{"formula": "monoclinic Tl3In3Al2S8", "sg": "#9", "xc": "r2SCAN+rVV10", "volume [Å3/atom]": 25.9}
{"formula": "Rb2Mg17Te18", "sg": "P-4m2", "xc": "r2SCAN+rVV10", "volume [Å3/atom]": 33.9}
{"formula": "orthorhombic Li3LaAs2", "sg": "#31", "xc": "r²SCAN", "volume [Å3/atom]": 20.5}
{"formula": "monoclinic Ca4ScGa2AlO10", "sg": "#14", "xc": "GGA-PBEsol", "volume [Å3/atom]": 12.2}
{"formula": "antifluorite K2O", "sg": "Fm-3m", "xc": "r2SCAN+rVV10", "volume [Å3/atom]": 21.1, "measured": "volume = 22.22 Å³/atom (diffraction)"}
{"formula": "luzonite Ga3AlAs4", "xc": "r²SCAN", "volume [Å3/atom]": 22.8}
{"formula": "Ta3W5Pt", "sg": "P4/nmm", "xc": "r²SCAN", "volume [Å3/atom]": 16.5}
{"formula": "trigonal Tb6Zr6N11", "sg": "#162", "xc": "r²SCAN", "volume [Å3/atom]": 14.0}
{"formula": "triclinic Sr3Cu2Mo4O16", "sg": "#2", "xc": "r2SCAN+U", "volume [Å3/atom]": 14.1}
{"formula": "Sr23HgZr4O32", "sg": "Amm2", "xc": "r²SCAN", "volume [Å3/atom]": 17.4}
{"formula": "Ga2WN4", "sg": "R-3", "case": "no spin", "xc": "r²SCAN", "volume [Å3/atom]": 13.8}
{"formula": "orthorhombic BiO2 (bismuth tetroxide)", "sg": "#52", "xc": "HSE", "volume [Å3/atom]": 14.8, "measured": "BiO2 (P21/m): volume = 23.80 Å³/atom (298 K, diffraction)"}
{"formula": "tetragonal ScWMo2", "sg": "#129", "xc": "GGA-PBEsol", "volume [Å3/atom]": 17.1}
{"formula": "rhombohedral Th2N2ClF", "sg": "#166", "xc": "r2SCAN+rVV10", "volume [Å3/atom]": 18.8}
{"formula": "Ca2Zr3O8", "sg": "C2/m", "xc": "r2SCAN0", "volume [Å3/atom]": 14.2}
{"formula": "tetragonal CsPt4Si4", "sg": "#97", "xc": "r²SCAN", "volume [Å3/atom]": 19.1}
{"formula": "monoclinic LaTaO4 (lanthanum tantalate)", "sg": "#15", "xc": "HSE", "volume [Å3/atom]": 13.8, "measured": "LaTaO4 (Cmc21): volume = 13.61 Å³/atom (diffraction)"}
{"formula": "orthorhombic Cd2SnGeN4", "sg": "#31", "xc": "r²SCAN", "volume [Å3/atom]": 14.3}
{"formula": "hexagonal WNiP2", "sg": "#194", "xc": "r²SCAN", "volume [Å3/atom]": 13.4}
{"formula": "Pb2MnO4", "sg": "P42/mbc", "xc": "r²SCAN", "volume [Å3/atom]": 15.4, "measured": "Pb2MnO4 (P-421c): volume = 14.98 Å³/atom (diffraction)"}
{"formula": "triclinic CsSc3In2Se6", "sg": "#2", "xc": "r²SCAN", "volume [Å3/atom]": 29.3}
{"formula": "orthorhombic La2CuInSe5", "sg": "#36", "xc": "r2SCAN+rVV10", "volume [Å3/atom]": 24.0, "measured": "La2CuInSe5 (Pnma): volume = 24.26 Å³/atom (295 K, diffraction)"}
{"formula": "ScIr3B", "sg": "Pm-3m", "xc": "r²SCAN", "volume [Å3/atom]": 14.0, "measured": "volume = 12.79 Å³/atom (diffraction)"}
{"formula": "tetragonal Ca7PtTa16O48", "sg": "#139", "xc": "r2SCANh", "volume [Å3/atom]": 12.8}